Computed values

With r2SCAN, we obtain for ordered Ga0.75Al0.25N (P3m1) (under biaxial strain of -2.4% in the (0001) plane) a volume of 10.8 Å³/atom. With PBEsol, we obtain for strontium calcium telluride (Sr2CaTe3) (P-3m1) a volume of 34.4 Å³/atom. Calculations on Au2GeSe3 (Imm2) with r2SCAN yield a volume of 25.3 Å³/atom. With rev-vdW-DF2, we obtain for body-centered tetragonal indium (under biaxial strain of -1.5% in the (100) plane) a volume of 26.4 Å³/atom. Measurements on unstrained In (I4/mmm) find a volume of 26.02 Å³/atom (diffraction).